Computed values

In1 Nd1 Ni1(10-10) surface [P-62m, #189] (nonmagnetic calculation) was studied in r²SCAN, where its surface energy γ equals 1.30 J m⁻².
Within r²SCAN+rVV10, Er1 Ni1 Zr1(010) surface [Pnma, #62] (nonmagnetic calculation) is found to have a work function φ of 3.62 eV.
Al1 Bi1 O6 Te1 [Pna21, #33] was studied in r²SCAN, where its volumetric mass density equals 7.25 g/cm³, its decomposition energy (negative if stable) equals 45 meV atom⁻¹ and its cohesive energy of the solid equals 4.59 eV atom⁻¹.
Ba2 O13 Sr3 V3(0001) surface [P63/m, #176] (on: anion) was studied in r²SCAN+U, where its H adsorption energy at an anion site equals -2.78 eV.
Co5 Ge1 [P4/mmm, #123] was studied in r²SCAN, where its site magnetic moment (max.) equals 2.00 Bohr magnetons, its volume magnetization μ0M equals 1.46 T, its absolute value of the spin polarization at EF equals 48 % and its energy advantage of parallel spin alignment over the best alternative arrangement equals 20 meV per magnetic atom.
B1 Ti1 [Cmcm, #63] was studied in r²SCAN, where its net magnetization equals 0.00 μ_B/atom.
Within r²SCAN, As1 Nb6 S6 Se1 [Pm, #6] is found to have a mean atomic volume of 20.1 A^3/atom.
Ag2 Ba1 Ge1 S4 [I-42m, #121] was studied in r²SCAN, where its mean atomic volume equals 23.7 A^3/atom. As measured, Ag2 Ba1 Ge1 S4 (I-42m) has a volume of 23.36 Å³/atom (diffraction).
Within r²SCAN, LiZn2AlTe4 [I-42m] is found to have a bulk elastic modulus of 40 GPa.
Within r²SCAN, Cs4 O6 Sc3 [P-31m, #162] is found to have a shear modulus G of 10 GPa and an E of 28 GPa.
Within r²SCAN, NiP [Cmcm] is found to have a net magnetization of 0.00 μ_B/atom.
Ge8 Mn11 [Pnma, #62] was studied in r²SCAN, where its net magnetization equals 1.72 μ_B/atom. In experiments on it, the saturation moment per atom is 0.029 μB (Mn11Cr8 type, ferromagnetic state above 150 K).
Within r²SCAN, Hf2 La1 N4 [P21/c, #14] (nonmagnetic calculation) is found to have a mean atomic volume of 13.8 A^3/atom.
Ca2 Mn1 O3 [P-3m1, #164] was studied in r²SCAN, where its mean atomic volume equals 12.7 A^3/atom.
Within r²SCAN+U, Mg5 Mn2 O8 [Immm, #71] is found to have a volumetric mass density of 3.96 g/cm³ and a decomposition energy (negative if stable) of 28 meV atom⁻¹.
pyrochlore Bi2Ru2O7 was studied in r²SCAN, where its mean atomic volume equals 12.5 A^3/atom.
Ca1 Hf2 O6 Sr1 [P42mc, #105] was studied in r²SCAN+rVV10, where its net magnetization equals 0.00 μ_B/atom.
The (10-3) surface of Ti3TaNbC4N [Cm] was studied in r²SCAN, where its surface energy γ equals 1.70 J m⁻².
Within r²SCAN, GdAsO4 [P21/c] (remark: the magnetic order is undecided) is found to have a site magnetic moment (max.) of 6.89 Bohr magnetons, a volume magnetization μ0M of 1.07 T and an energy advantage of parallel spin alignment over the best alternative arrangement of 0.0 meV per magnetic atom.
Ge1 In14 Mg9 S32(01-12) surface [R3m, #160] was studied in r²SCAN (remark: may be polar), where its surface energy γ equals 0.60 J m⁻².
Mg2 Os3 Si1 [P63/mmc, #194] was studied in r²SCAN, where its E_form equals -0.05 eV atom⁻¹.
Within r²SCAN, Hf1 Re2 Ta1 V2 [Imm2, #44] is found to have a volumetric mass density of 14.39 g/cm³, a decomposition energy (negative if stable) of 31 meV atom⁻¹, a cohesive energy of the solid of 6.86 eV atom⁻¹ and a DOS(EF) of 0.53 per eV per atom.
Fe1 Se1 [I-4m2, #119] was studied in r²SCAN+rVV10 (remark: the magnetic order is undecided), where its net magnetization equals 0.00 μ_B/atom.
A Hf_Ga center in Ga1 Nd1 O4 Sr1 [P21/c, #14] was studied in the study of a defect in HSE06 (with r²SCAN's lattice and size correction) (remark: 4f levels left out), where its defect acceptor charge transition level (CTL) relative to EV from the HSE06 hybrid functional equals 4.39 eV, its HSE06-calculated depth ΔE of the deepest defect level from the closer of Ec and Ev equals 1.01 eV and its Hf donor level below the conduction band minimum (HSE06) equals 1.01 eV.
Ac1 Cu3(10-14) surface [R-3m, #166] was studied in r²SCAN+rVV10, where its work function φ equals 3.03 eV.
Interstitial H in Sr12Pd12Ag12Zn8Ga [Pm-3m] was studied in r²SCAN, where its interstitial hydrogen binding energy equals 1.06 eV, its relaxation volume of one H interstitial equals -2.5 Å3 and its change in total magnetic moment of the cell on adding one H atom equals 0.00 Bohr magnetons.
C2 Hf4 Tl3 [P-6m2, #187] was studied in r²SCAN, where its E_form equals -0.59 eV atom⁻¹.
Within r²SCAN, LuNi3B2 [Cmmm] is found to have a bulk elastic modulus of 210 GPa.
Be1 S2 Zn1 [Pna21, #33] was studied in r²SCAN, where its volumetric mass density equals 3.42 g/cm³, its decomposition energy (negative if stable) equals 14 meV atom⁻¹ and its cohesive energy of the solid equals 3.88 eV atom⁻¹.
A neutral O vacancy in Ga2Al4O9 [P-3c1] was studied in HSE, where its M_tot(with vacancy) − M_tot(pristine) equals 0.00 Bohr magnetons.
Within r²SCAN, Ni9 Pt1 [P2/m, #10] (remark: the magnetic order is undecided) is found to have a net magnetization of 0.70 μ_B/atom.
Ba3SiO [Pnma] (carriers: electrons) was studied in HSE06 with spin-orbit coupling where it matters, at 300 K, where its m*_DOS,e (HSE06) equals 0.40 m₀.